DFT results

rVV10 run on aleksite (PbBi2S2Te2) finished: a = 4.317 Å, c lattice constant = 40.67 Å, ρ_calc = 7.167 g/cm3, mean nearest-neighbour distance = 3.049 Å; vs experiment: a = 4.23, c = 39.83 Å (21-layer polytype); PbBi2S2Te2 (aleksite, P-3m1): density 7.59 g/cm³ (calculated from X-ray cell)
HSE06@PBE run on BaCa7Zn4S12 (Pm), same cell size and shape as BaSr7Zn4S12 finished: calculated smallest direct gap = 3.386 eV
GGA-PBEsol run on Co3In2S2 (R-3m), +1.5% shear strain between [0001] and [11-20] finished: mean nearest-neighbour distance = 2.281 Å, shortest In nearest-neighbour distance = 2.620 Å, largest In–ligand distance in the first coordination shell = 2.711 Å
LDA run on PbSi3C2Ge2 (P3m1) (remark: doubtful) finished: electronic DOS in a window of about ±0.2 eV centered on the Fermi energy = 0.164 states/eV per atom
GGA-PBEsol run on YSc2InN4 (R3m) finished: hole conductivity effective mass (directional harmonic mean) = 0.406 m0
GGA-PBEsol run on manganese telluride (P63/mmc) (remark: not the ground state) finished: ρ_calc = 7.274 g/cm3, mean nearest-neighbour distance = 2.769 Å, a = 4.118 Å, c lattice constant = 5.675 Å, avg. NN distance at the Mn site (8 neighbors) = 2.786 Å; vs experiment: a = 4.116, c = 6.661 Å (polycrystal, 4 K, neutron powder diffraction); MnTe (hexagonal, P63/mmc): density 6 g/cm³ (298 K)
PET-OMat-S (machine-learned potential) run on Rb2Se5 (P212121) finished: formation energy from the elements = -0.59 eV atom⁻¹
r²SCAN run on Sb2STe2, sheet, -2.4% in-plane biaxial strain finished: mean nearest-neighbour distance = 2.682 Å, vertical distance between the top and bottom atoms = 7.719 Å, shortest S nearest-neighbour distance = 2.449 Å, largest S–ligand distance in the first coordination shell = 2.449 Å
LDA run on TiSn2S6 (P-3m1) (remark: doubtful: it includes the strain energy of another functional's geometry) finished: formation energy from the elements = -0.79 eV atom⁻¹
GGA-PBEsol run on Fe4Se3F5 (Cmcm) (remark: not the ground state) finished: electronic DOS in a window of about ±0.4 eV centered on the Fermi energy = 0.801 states/eV per atom, spin polarization P close to the Fermi level = -55.71 %, maximum site-projected spin moment = 3.360 μ_B
GGA-PBE run on Ir3Al (P-3m1), same cell size and shape as Co3Al finished: mean nearest-neighbour distance = 2.441 Å, avg. NN distance at the Ir site (12 neighbors) = 2.555 Å
PET-OMat-S (machine-learned potential) run on Co2Cd2N (Cmmm) (remark: not the ground state) finished: Hill shear modulus = 24.67 GPa, E_VRH = 68.21 GPa, ω_max(Γ) of the simulation cell = 465.3 cm^-1, isotropic Poisson ratio (VRH) = 0.382, longitudinal sound velocity vl (polycrystalline) = 3.901 km s⁻¹, transverse wave speed cT in a polycrystalline solid = 1.702 km s⁻¹